PBEsol+D3(BJ) run on BeO (space group Fm-3m) finished: V/N = 5.8 A^3/atom; vs observed: BeO (P63mc): volume 6.90 Å³/atom (diffraction)
PET-OMAD-S (machine-learned potential) run on ZrSi3Ge4 (space group #25) (remark: without LO-TO splitting) finished: maximum zone-center phonon frequency (no LO-TO splitting) = 378 cm-1
GFN1-xTB (tight binding) run on SnSi4C5 (space group P3m1) finished: conduction-band effective mass = 0.67 m₀
PBE run on tantalum zinc boride (TaZnB4) (space group #47) finished: volumetric mass density = 8.764 g/cm³, average nearest-neighbor distance = 1.991 Å, unit cell dimension a = 3.069 Å, unit-cell parameter b = 3.354 Å, c = 5.330 Å, Zn-site bond length averaged over the 12 nearest neighbours = 2.437 Å